Calculated properties

- boron nitride in Fmm2: PBE0@PBE calculated maximum gap around the Fermi energy 5.394 eV, calculated energy separation between the highest filled and lowest empty states 5.394 eV; vs measured: BN (hexagonal, P63/mmc): band gap = 5.9 eV (direct)
- AlGaZnO4 in Imma, In_Zn, 1-in-4 replacement: HSE calculated maximum gap around the Fermi energy 3.833 eV, calculated energy separation between the highest filled and lowest empty states 0.000 eV
- Ta2YLaO8 in P2, W_Ta (site 2 of 2), 1-in-4 replacement: DFT-LDA calculated maximum gap around the Fermi energy 3.105 eV, calculated energy separation between the highest filled and lowest empty states 0.217 eV
- GeSi3O8 in P2/m, Vac_O^{×} (site 4 of 4), 48 atoms per supercell: HSE06@PBE calculated maximum gap around the Fermi energy 3.681 eV, calculated energy separation between the highest filled and lowest empty states 3.681 eV
- tungsten disulphide in P63/mmc: PBE0 calculated maximum gap around the Fermi energy 2.233 eV, calculated energy separation between the highest filled and lowest empty states 2.233 eV; vs measured: band gap = 1.3 eV (approximate)
- MgLiH3 in R3c, Mg_Li^{×}, 70 atoms per supercell: r²SCAN (remark: doubtful: the moment doesn't fit the electron count, so bands are partly filled on this k-mesh) calculated maximum gap around the Fermi energy 4.504 eV, calculated energy separation between the highest filled and lowest empty states 0.000 eV
- 2H-copper(I) aluminate in P63/mmc: LDA+U calculated maximum gap around the Fermi energy 2.066 eV, calculated energy separation between the highest filled and lowest empty states 2.066 eV
- Sn2PbC3 in P3m1, In_Sn (site 2 of 2), 1-in-8 replacement: HSE03 calculated maximum gap around the Fermi energy 0.527 eV, calculated energy separation between the highest filled and lowest empty states 0.000 eV
- Al3Ga5Se8 in P3m1: r2SCAN+D3(BJ) calculated maximum gap around the Fermi energy 1.363 eV, calculated energy separation between the highest filled and lowest empty states 1.363 eV
- Ta3VO10 in Amm2, Hf substituting for Ta (site 3 of 3), 1 in 9: HSE calculated maximum gap around the Fermi energy 2.202 eV, calculated energy separation between the highest filled and lowest empty states 0.957 eV, net spin magnetic moment per cell 1 μB, maximum site-projected spin moment 0.261 μB
- ZnCdS2 in P-4m2, O_i^{×}, 32 atoms per supercell: PBE+D3 calculated maximum gap around the Fermi energy 1.344 eV, calculated energy separation between the highest filled and lowest empty states 1.344 eV
- Cd6SSe3Te2 in P3m1: HSE calculated maximum gap around the Fermi energy 0.937 eV, calculated energy separation between the highest filled and lowest empty states 0.937 eV
- RbNa2BO3 in Pmmn, Si substituting for B, 1 in 4: RPBE calculated maximum gap around the Fermi energy 1.145 eV, calculated energy separation between the highest filled and lowest empty states 1.145 eV
- Ba2In2O5 in Ima2: HSE calculated maximum gap around the Fermi energy 2.267 eV, calculated energy separation between the highest filled and lowest empty states 2.267 eV; vs measured: optical gap = 2.94 eV (at an unstated temperature, by diffuse reflectance spectroscopy, on a polycrystal)
- Si6GeC5 in P31m: GGA-PBEsol calculated maximum gap around the Fermi energy 1.417 eV, calculated energy separation between the highest filled and lowest empty states 1.417 eV
- sodalite-type Al6Ca4O12S in I-43m, Vac_Al^{×}, 46 atoms per supercell: HSE calculated maximum gap around the Fermi energy 3.247 eV, calculated energy separation between the highest filled and lowest empty states 0.898 eV, net spin magnetic moment per cell 3 μB, maximum site-projected spin moment 0.576 μB
- Ge3SiO8 in C2/m: SCAN calculated maximum gap around the Fermi energy 2.881 eV, calculated energy separation between the highest filled and lowest empty states 2.881 eV
- GeSi5N8 in I-4, H_i^{×}, 28 atoms per supercell: r²SCAN calculated maximum gap around the Fermi energy 3.157 eV, calculated energy separation between the highest filled and lowest empty states 0.000 eV
- Ga2In2Se3Te in P3m1: r2SCAN+rVV10 calculated maximum gap around the Fermi energy 0.533 eV, calculated energy separation between the highest filled and lowest empty states 0.533 eV
- Cs2ClBr in P4/mmm: HSE06+D3(BJ) calculated maximum gap around the Fermi energy 6.095 eV, calculated energy separation between the highest filled and lowest empty states 6.095 eV
- SnHfS4 in P-3m1, Vac_S^{×} (next to 3 Sn), 24 atoms per supercell: HSE calculated maximum gap around the Fermi energy 1.194 eV, calculated energy separation between the highest filled and lowest empty states 1.194 eV
- beta-antimony(III,V) oxide: PBE0 calculated maximum gap around the Fermi energy 4.256 eV, calculated energy separation between the highest filled and lowest empty states 4.256 eV; vs measured: SbO2 (Pna21): band gap = 3.26 eV (powder, UV-vis absorption at room temperature)
- Al4Sb3P in P-43m, Sb_i^{×}, 32 atoms per supercell: GGA-PBE (remark: doubtful: the moment doesn't fit the electron count, so bands are partly filled on this k-mesh) calculated maximum gap around the Fermi energy 0.395 eV, calculated energy separation between the highest filled and lowest empty states 0.000 eV
- SnSi5C6 in Cm, Sb_Sn, 1-in-4 replacement: GGA-PBEsol calculated maximum gap around the Fermi energy 0.902 eV, calculated energy separation between the highest filled and lowest empty states 0.000 eV
- Hf3ZrO8 in P2/m: r²SCAN calculated maximum gap around the Fermi energy 4.279 eV, calculated energy separation between the highest filled and lowest empty states 4.279 eV
- rhombohedral germanium monoselenide in R3m, Vac_Se^{×}, 32 atoms per supercell: r²SCAN calculated maximum gap around the Fermi energy 0.380 eV, calculated energy separation between the highest filled and lowest empty states 0.380 eV; vs measured: undoped GeSe (Pnma): band gap = 1.13 eV (single crystal, room-temperature absorption)
- Sr2NiTeO6 in I4/m: GGA-PBE calculated maximum gap around the Fermi energy 0.416 eV, calculated energy separation between the highest filled and lowest empty states 0.416 eV; vs measured: Sr2NiTeO6 (C2/m): band gap = 3.97 eV (powder, diffuse reflectance)
- GaSe, sheet: r²SCAN calculated maximum gap around the Fermi energy 2.127 eV, calculated energy separation between the highest filled and lowest empty states 2.127 eV
- InScYN3 in P3m1: HSE calculated maximum gap around the Fermi energy 2.223 eV, calculated energy separation between the highest filled and lowest empty states 2.223 eV
- Ge5SiN8 in Pm, Ga substituting for Ge (site 1 of 5), 1 in 10: B3LYP (remark: doubtful: a missing or small moment may come from starting with too little spin, or none) calculated maximum gap around the Fermi energy 3.127 eV, net spin magnetic moment per cell 0.000 μB, maximum site-projected spin moment 0.224 μB
- NbBr4 in C2/m: PBE0 calculated maximum gap around the Fermi energy 2.530 eV, calculated energy separation between the highest filled and lowest empty states 2.530 eV
- R8 elemental silicon in R-3, Ge_Si (site 2 of 2), 1-in-32 replacement: HSE calculated maximum gap around the Fermi energy 0.292 eV, calculated energy separation between the highest filled and lowest empty states 0.292 eV; vs measured: Si (Fd-3m): band gap = 1.14 eV (undoped)